In$_4$P$_6$S$_{18}$ [P2$_1$/c, #14] by SCAN → computed VBM–CBM gap 1.89 eV
Ru$_4$CeSb$_{12}$ [Im-3, #204] by PBE0 → computed VBM–CBM gap 0.00 eV [expt.: optical gap 0.05 eV (charge hybridization gap, metallic conduction, low temperature, optical conductivity)]
YSAG (Al$_3$Sc$_2$Y$_3$O$_{12}$), on the r2SCAN structure by r2SCAN with spin-orbit coupling → computed VBM–CBM gap 4.96 eV [expt.: band gap 6.0 eV (garnet, 298 K)]
gaspéite (NiCO$_3$) by HSE06+D3 (remark: D3 may have made this false) → computed VBM–CBM gap 5.41 eV
NaBH4 [P42/nmc] by DFT (r2SCAN) → computed VBM–CBM gap 6.84 eV
zinc-blende BeS [F-43m], on the r2SCAN structure by evGW0 → computed VBM–CBM gap 5.03 eV [expt.: band gap 5.5 eV]
orthorhombic perovskite NbAgO$_3$ [Pbcm, #57], on the r2SCAN structure by G₀W₀@PBE → computed VBM–CBM gap 3.25 eV [expt.: band gap 2.8 eV (polycrystal, UV-vis absorption)]
paramelaconite (Cu$_4$O$_3$), on the r2SCAN structure by r2SCAN0 → computed VBM–CBM gap 3.72 eV [expt.: Cu4O3 (I41/amd): optical gap 1.37 eV (the onset of strong absorption, above a weaker tail, at room temperature, by optical absorption, on a film)]
In$_2$Ba$_2$Se$_5$ [Pbca, #61], on the r2SCAN+rVV10 structure by r2SCAN with spin-orbit coupling → computed VBM–CBM gap 1.87 eV
MnI2 [P-3m1], on the r2SCAN+U+rVV10 structure by hybrid DFT (HSE06) → computed VBM–CBM gap 3.27 eV [expt.: MnI2 (P-3m1): band gap 4.4 eV (film, 1 layer, scanning tunnelling microscopy and spectroscopy)]
half-Heusler PtYSb, on the r2SCAN structure by DD-r2SCANH (remark: without spin–orbit coupling, which may invert its bands) → computed VBM–CBM gap 0.68 eV [expt.: band gap 0.16 eV (high-temperature resistivity)]
monoclinic GeP [C2/m], on the r2SCAN+rVV10 structure by G₀W₀@r2SCAN → computed VBM–CBM gap 1.21 eV [expt.: band gap 0.9 eV]
Bi$_3$TeO$_9$B [P6$_3$, #173] by r2SCANh → computed VBM–CBM gap 4.03 eV
Co2SiO4 [Pnma] by DFT (r2SCAN) → computed VBM–CBM gap 1.21 eV
Ba2CuTeO6 [C2/m] by DFT-PBE (remark: it relaxed far from the starting structure) → computed VBM–CBM gap 0.74 eV
PbCrO4 [P21/c], on the r2SCAN structure by r2SCANh → computed VBM–CBM gap 2.71 eV [expt.: band gap 2.3 eV (monazite, monoclinic P21/n, optical absorption)]